Calculated properties

Ca2AgGa in P4/mmm | PBEsol (remark: without LO-TO splitting) | top zone-centre optical mode: 199 cm^-1
Mg2Ni3In in R-3m | r2SCAN+rVV10 | mean density of states in a window of roughly ±0.2 eV centred on EF: 0.609 states/eV per atom
V3Mo5 in P4/mmm, -0.5% (001) biaxial strain | SG4 | mean density of states in a window of roughly ±0.2 eV centred on EF: 0.563 states/eV per atom | strain energy Es: 1.089 meV atom⁻¹ | average in-plane normal stress (+ tensile, − compressive): -2.467 GPa
ZrV2N3 in R32 | r2SCAN+D3(BJ)-ATM | atomic volume: 9.6 Å³/atom
ZrNi2Si2 in I4/mmm, +2.4% (001) biaxial strain | LDA | atomic volume: 13.5 Å³/atom [experimental value: unstrained ZrNi2Si2 (I4/mmm): volume 13.61 Å³/atom (diffraction)]
Sr2PdAlGa2 in P-6m2 | PBEsol | E_form: -0.50 eV/atom
Cs3Bi3Te2SSe3 in Cm | rMS-RPBEl | average electron effective mass: 0.20 m0
MgSiS3 in R-3 | r2SCAN+D3(BJ) | theoretical band-gap energy: 1.96 eV
MoRu3Si2 in P4/mmm | WC | mean density of states in a window of roughly ±0.2 eV centred on EF: 0.403 states/eV per atom
SiGe in Amm2, +3% shear, axes [100] and [001] | PET-MAD-S 1.6 (machine-learned potential) | strain energy Es: 3.949 meV atom⁻¹ | tangential stress: 1.875 GPa
TiGaAl in P-6m2 | PBEsol | bulk modulus B: 117 GPa
CsCd4P2As in P4/mmm | r2SCAN | theoretical Eg (direct): 0.841 eV
TaRh2Zn in Pmmm | rev-vdW-DF2 (remark: doubtful: it includes the strain energy of another functional's geometry) | E_form: -0.54 eV/atom
Cd4Zn2STe5 in P3m1 | r2SCAN+D3(BJ)-ATM | E_form: -0.52 eV/atom
CsSrH2F in P4/mmm | r2SCAN+D3(BJ)-ATM | minimum optical phonon frequency ω_min at the Γ point (imaginary modes negative): 47.28 cm^-1 | ε∞ (isotropic average): 2.760 | zero-frequency electronic refractive index (directional average): 1.661 | extraordinary minus ordinary refractive index: -0.011
BaIrGeO6 in P312 | r2SCAN (remark: not the ground state) | minimum optical phonon frequency ω_min at the Γ point (imaginary modes negative): 87.88 cm^-1
CdInAsS in R3m | r2SCAN | E_form: -0.58 eV/atom
MgHfNi2 in Fm-3m | SOGGA | atomic volume: 14.3 Å³/atom
Ba3In2O5Se in P4/mmm | r2SCAN | average electron effective mass: 0.22 m0
ZrNbBi in I4/mmm | PBEsol | E_form: -0.24 eV/atom
Ga4AlBP6 in P3m1 | PBEsol | atomic volume: 18.7 Å³/atom
ScIn2N3 in P-3m1, -0.5% (0001) biaxial strain | r2SCAN | lattice parameter a: 3.259 Å | unit-cell edge length c: 7.945 Å | density: 7.196 g/cm³ | mean nearest-neighbour (NN) spacing: 2.290 Å | minimum first-shell distance around Sc: 2.259 Å | largest Sc–ligand distance in the first coordination shell: 2.259 Å
Y2AgAuTe in P-6m2, at 6 GPa | PBEsol | mean density of states in a window of roughly ±0.2 eV centred on EF: 1.002 states/eV per atom
Sr2Lu2Cu2Se3S3 in Cm, +3% strain applied along the [010] axis | r2SCAN | largest Lu–ligand distance in the first coordination shell: 3.368 Å | mean strain normal to the load axis: -0.708 %